Computed values

formula	symmetry	case	functional	remark	result	lab value
CaReF6	R-3	-	DFT (r2SCAN)	-	net spin moment 0.38 Bohr magnetons per atom	-
BaCa	R3̄m	-	DFT (r2SCAN)	-	DOS near EF (about ±0.2 eV) 1.327 states/eV per atom; average electron speed at the Fermi level 2.745 10⁵ m/s; ħω_p (directional average) 2.389 eV; bare in-plane plasma frequency ωp,ab 2.548 eV; c-axis Drude plasma frequency 2.034 eV; ρ × λ (directional average) 30.79 10⁻¹⁶ Ω m²	-
As₂CaCs₂Mg	P4̄m2	-	hybrid DFT (HSE06)	without LO-TO splitting	highest-frequency Γ mode without LO–TO splitting 242 cm^-1	-
CdHg₂S₃TeZn	Cm	-	DFT (r2SCAN)	-	calculated band gap 0.00 eV	-
chalcopyrite BCuS₂	-	biaxially strained by +0.75% in the (100) plane	hybrid DFT (HSE06)	-	calculated band gap 2.84 eV	BCuS2 (I-42d): optical gap = 3.61 eV (at an unstated temperature, by diffuse reflectance, on a powder)
AgHfSn	P6₃mc	-	MACE-MPA-0 (machine-learned potential)	-	elastic stiffness constant C44 60.84 GPa; isotropic Poisson ratio (VRH) 0.302; polycrystalline longitudinal sound velocity 3.807 km/s; transverse elastic wave velocity in the polycrystal 2.027 km/s; Debye temperature from elastic constants 245.1 K	-
KRbSnZn	P2₁/m	biaxially strained by +2.4% in the (001) plane	hybrid DFT (HSE06)	-	min. optical phonon freq. at Γ (imag. as negative) 40.81 cm^-1	-
PdTa	P4/mmm	-	HSEsol	-	DOS near EF (about ±0.2 eV) 0.537 states/eV per atom; average electron speed at the Fermi level 7.470 10⁵ m/s	-
Ag₂Cd₂Cs₂SeTe₃	C2	-	PET-OMAD-S (machine-learned potential)	-	average volume per atom 31.2 Å3/atom	-
N₂TiZn	I4̄2d	-	PET-MAD-S 1.6 (machine-learned potential)	-	average volume per atom 11.9 Å3/atom	-
CaS₂	Immm	-	WC	-	min. optical phonon freq. at Γ (imag. as negative) 114.0 cm^-1	-
InAl3Sb2P2	P3m1	+0.5% uniaxial strain along [1-100]	PET-MAD-S 1.6 (machine-learned potential)	-	average volume per atom 26.2 Å3/atom	-